Simulation summary

Sc4B3Bi (space group P-1) was studied in r2SCAN meta-GGA (remark: the magnetic order is undecided), where its magnetic moment equals 0.00 μB/atom.
Within r2SCAN meta-GGA, NiAl3Ge (space group R3m) is found to have a magnetic moment of 0.00 μB/atom.
NbV2O6 (space group P1) was studied in r2SCAN+U, where its magnetic moment equals 0.00 μB/atom.
Within r2SCAN+rVV10, 1T-chromium ditelluride (remark: the magnetic order is undecided) is found to have a magnetic moment of 0.85 μB/atom. Measurements on CrTe2 (P-3m1) find a saturation moment per atom of 0.5667 μB.
Within r2SCAN meta-GGA, Zr<sub>3</sub>Ge<sub>2</sub> (space group P4/mbm, tetragonal) is found to have a magnetic moment of 0.00 μB/atom.
Within r2SCAN+rVV10, YMg2PO6 (space group R-3) is found to have a magnetic moment of 0.00 μB/atom.
MnCoNi<sub>2</sub>Ge<sub>2</sub> (space group P3m1, trigonal) was studied in r2SCAN meta-GGA, where its magnetic moment equals 0.00 μB/atom.
NiOs<sub>2</sub>O<sub>6</sub> (space group P4<sub>2</sub>/mnm, tetragonal) was studied in r2SCAN+U (remark: the magnetic order is undecided), where its magnetic moment equals 0.00 μB/atom.
Within r2SCAN meta-GGA, Ce3EuErN5 (space group P21/m) (remark: 4f moments left out; the magnetic order is undecided) is found to have a magnetic moment of 0.84 μB/atom.
Within HSEsol, Li<sub>4</sub>SnTeSe<sub>3</sub> (space group Aea2, orthorhombic) is found to have a magnetic moment of 0.00 μB/atom.
Within r2SCAN+U+rVV10, CrVF<sub>8</sub> (space group P2<sub>1</sub>/c, monoclinic) is found to have a magnetic moment of 0.00 μB/atom.
InAlTeS (space group P3m1) was studied in optB86b-vdW, where its magnetic moment equals 0.00 μB/atom.